Formula, Space group, System, Method, Remark, Result, measured
NaFeSn2O6, "C2/c, no. 15", (001)-plane biaxial strain: -0.8%, r²SCAN, not the ground state, cell length a 11.42 Å; b lattice parameter 8.913 Å; lattice constant c 5.815 Å; volumetric mass density 4.980 g cm⁻³; average nearest-neighbor distance 2.014 Å; min. Fe–1NN distance 2.011 Å, -
KNaFeF4, I4mm, -1% uniaxial strain along [001], PBEsol, -, cell length a 4.143 Å; lattice constant c 11.97 Å; volumetric mass density 3.133 g cm⁻³; average nearest-neighbor distance 2.107 Å; min. K–1NN distance 2.410 Å; maximum first-shell bond length around potassium 2.950 Å, -
Cu2CdSnTe4, "I-42m, no. 121", under 1 GPa pressure, PBEsol, -, cell length a 6.162 Å; lattice constant c 12.20 Å; volumetric mass density 6.228 g cm⁻³; average nearest-neighbor distance 2.602 Å, "Cu2CdSnTe4 (I-42m) at ambient pressure: a = 6.198, c = 12.256 Å (powder); Cu2CdSnTe4 (tetragonal, I-42m) at ambient pressure: density = 6.1318 g/cm³ (calculated from lattice parameters, X-ray diffraction)"
MnB3C, "P21/c, no. 14", -, PBE, -, cell length a 5.659 Å; b lattice parameter 5.116 Å; lattice constant c 5.740 Å; angle β between the conventional lattice vectors a and c 120.0 °, -
tetragonal PdS, -, under 12 GPa pressure, r²SCAN, -, cell length a 6.295 Å; lattice constant c 6.486 Å; volumetric mass density 7.158 g cm⁻³; average nearest-neighbor distance 2.280 Å; min. S–1NN distance 2.277 Å; maximum first-shell bond length around sulfur 2.308 Å, "PdS (P42/m) at ambient pressure: a = 6.429, c = 6.611 Å (diffraction); PdS (tetragonal, P42/m) at ambient pressure: density = 6.7 g/cm³ (298 K)"
In4Al2As3Sb3, "P3m1, no. 156", +1.6% [11-20] uniaxial strain, PBEsol, -, cell length a 4.373 Å; lattice constant c 21.35 Å; volumetric mass density 5.124 g cm⁻³; average nearest-neighbor distance 2.631 Å; min. Sb–1NN distance 2.663 Å; maximum first-shell bond length around antimony 2.834 Å, -
SiO2, "Cc, no. 9", -1.5% [100] uniaxial strain, PBEsol, -, cell length a 5.008 Å; volumetric mass density 2.137 g cm⁻³; average nearest-neighbor distance 1.616 Å; min. Si–1NN distance 1.614 Å; maximum first-shell bond length around silicon 1.622 Å, "SiO2 (Cc): a = 18.49, b = 4.991 Å (single crystal, single-crystal X-ray diffraction, on the paper's own axes); unstrained SiO2 (tridymite, Cc): density = 2.3 g/cm³"
FePS3, C2/m, -1.2% biaxial strain in the (001) plane, rev-vdW-DF2, not the ground state, cell length a 5.782 Å; b lattice parameter 10.18 Å; lattice constant c 6.559 Å; volumetric mass density 3.291 g cm⁻³; average nearest-neighbor distance 2.111 Å; min. S–1NN distance 2.026 Å, "FePS3 (monoclinic C2/m layered): a = 5.947, b = 10.3, c = 6.722 Å (diffraction, on the paper's own axes); unstrained FePS3 (C2/m): density = 3.1 g/cm³ (X-ray density, X-ray diffraction)"
Sn2PtS6, "P-3m1, no. 164", -, PBE+D3(BJ), -, cell length a 3.632 Å; lattice constant c 16.41 Å; volumetric mass density 5.534 g cm⁻³; average nearest-neighbor distance 2.517 Å, -
Ge2Ti2Te5, "P-3m1, no. 164", +1% [11-20] uniaxial strain, rev-vdW-DF2, -, cell length a 3.811 Å; lattice constant c 18.48 Å; volumetric mass density 6.247 g cm⁻³; average nearest-neighbor distance 2.822 Å; min. Ge–1NN distance 2.916 Å; maximum first-shell bond length around germanium 2.916 Å, -
Ni20Zn2GaB6, "Fm-3m, no. 225", -, PBE, -, cell length a 10.49 Å, -
Zr2TaNb2N5, R3m, -, PBEsol, -, cell length a 3.140 Å; lattice constant c 38.56 Å; volumetric mass density 9.369 g cm⁻³; average nearest-neighbor distance 2.206 Å, -